According to PET-MAD-S 1.6 (machine-learned potential), tetragonal Sr4AsBiO (space group I4mm) has a lowest optical phonon at the zone centre (negative if imaginary) of 62.61 cm⁻¹, a mean lattice thermal conductivity at 300 K of 1.821 W/(m K), a lattice thermal conductivity across the c axis at 300 K of 2.033 W/(m K), a lattice thermal conductivity along the c axis at 300 K of 1.397 W/(m K) and a mean lattice thermal conductivity at 300 K with a single isotope of each element of 1.825 W/(m K). At the PBEsol level, Ga5AlP4As2 (space group P3m1) (+2% uniaxial strain along [11-20], other dimensions held) shows a lowest optical phonon at the zone centre (negative if imaginary) of 41.39 cm⁻¹. At the DD-RSH-CAM level, orthorhombic Al4CO4 (space group Cmc21) shows a calculated band gap of 6.7 eV. At the vdW-DF level, cubic Cu4AgTa (space group F-43m) shows a Poisson's ratio (Hill average) of 0.289, a longitudinal speed of sound in a polycrystal of 4.674 km/s, a transverse speed of sound in a polycrystal of 2.547 km/s and an elastic Debye temperature of 349.4 K. At the PET-OMat-S (machine-learned potential) level, TiIr6Rh (space group Fm-3m) shows a volume of 14 Å³/atom. According to WC, Mg3ZnTe4 (space group P-43m) has a volume of 32 Å³/atom. At the RPA@PBEsol level, cubic AlNiMnW (space group F-43m) (remark: doubtful: it includes the strain energy of another functional's geometry) shows an energy of formation of -0.1 eV/atom. According to r²SCAN+rVV10, AuScS2 (space group R-3m) has a volume of 22 Å³/atom. According to r²SCAN+D3(BJ)-ATM, monoclinic PdCsBr3 (space group C2/m) (ε_biax = +4.5% in the (100) plane, all other strains zero) has an energy relative to the unstrained cell of 9.685 meV/atom and a mean in-plane stress, positive in tension of 0.828 GPa. At the r²SCAN-L level, tetragonal V2Ta2GeSi (space group P4mm) shows a calculated band gap of 0.0 eV. At the PET-MAD-S 1.6+D3(BJ) (machine-learned potential) level, trigonal AlAsSiS (space group P3m1) shows a bulk modulus of 38 GPa. At the r2SCAN level, rhombohedral Zn2BaSi (space group R-3m) shows an energy of formation of -0.2 eV/atom. At the PBEsol level, cubic ZrN shows a bulk modulus of 271 GPa. In experiments on it, the bulk modulus is 248 GPa. At the GFN1-xTB (tight binding) level, AlB4N5 (space group I-4) (+1.5% biaxial strain in the (001) plane) shows a volume of 7 Å³/atom. At the r2SCAN level, trigonal GaIn2AsSb2 (space group P3m1) ((0001) in-plane biaxial strain of +0.75%) shows a lattice constant a of 4.466 Å, a lattice constant c of 21.67 Å, a density of 5.482 g/cm³, a mean distance to the nearest neighbour of 2.684 Å, a shortest distance from In to its first shell of neighbours of 2.639 Å and a longest distance from In to its first shell of neighbours of 2.848 Å. At the rev-vdW-DF2 level, cubic ZrNa2Br6 (space group Fm-3m) shows a calculated band gap of 2.4 eV. According to rVV10, Hf2TiTe6 (space group C2/m) (remark: without LO-TO splitting) has a top optical phonon of 219 cm-1. According to r2SCAN, tetragonal ZnCd2MgTe4 (space group I-4) has a mean electron mass of 0.13 m_e. According to r²SCAN+D3(BJ), triclinic Cu2BaGeS3Se (space group P1) ((100) in-plane biaxial strain of +1%) has a volume of 23 Å³/atom. According to PBEsol, hexagonal K3BO3 (space group P63/m) has an elastic constant C33 of 35.99 GPa, an elastic constant C44 of 7.50 GPa, a Poisson's ratio (Hill average) of 0.326, a longitudinal speed of sound in a polycrystal of 4.145 km/s, a transverse speed of sound in a polycrystal of 2.105 km/s and an elastic Debye temperature of 246.6 K. According to HSE06, wurtzite ZnTe (uniaxial strain ∥ [11-20]: -0.75%) has a calculated band gap of 2.2 eV. As measured, ZnTe (P63mc) has a band gap of 2.3 eV (nanostructure, micro-photoluminescence of single nanowires at room temperature). According to PET-OMAD-S (machine-learned potential), tetragonal Ga2CS (space group I-42d) ((100) in-plane biaxial strain of -3.6%) has an energy relative to the unstrained cell of 24.61 meV/atom and a mean in-plane stress, positive in tension of -7.252 GPa. At the PBEsol level, In2AlGaSe4 (space group P1) (+0.8% biaxial strain in the (001) plane) shows a volume of 26 Å³/atom. At the HSE06 level, VMo4 (space group R-3m) shows a density of states within about 0.2 eV of the Fermi level of 0.415 states/eV per atom. According to PBEsol, orthorhombic Li3BrI2 (space group Imm2) has a calculated band gap of 4.2 eV. According to PBEsol, rhombohedral Ga2Al2YN5 (space group R3m) (remark: without LO-TO splitting) has a top optical phonon of 769 cm-1. At the MVS level, HfSnO4 (space group Cmmm) (-4.5% biaxial strain in the (001) plane) shows a calculated band gap of 3.7 eV. At the PBEsol+D3(BJ) level, K2NaH2F (space group Cm) (+1.2% biaxial strain in the (001) plane) shows a calculated band gap of 3.1 eV. According to rSCAN, hexagonal ZnTa4GeC2 (space group P-6m2) has an energy of formation of -0.5 eV/atom. According to MACE-MPA-0 (machine-learned potential), tetragonal SnZn2Se4 (space group I-4) (under 1.5 GPa) has a volume of 26 Å³/atom. According to r2SCAN, MnCo (space group Pmma) (+1% biaxial strain in the (001) plane, other dimensions held) has a mean distance to the nearest neighbour of 2.410 Å, a shortest distance from Co to its first shell of neighbours of 2.412 Å and a longest distance from Co to its first shell of neighbours of 2.469 Å. According to HSE06+D3(BJ), monoclinic ThNa2BrCl5 (space group Cm) has a volume of 28 Å³/atom.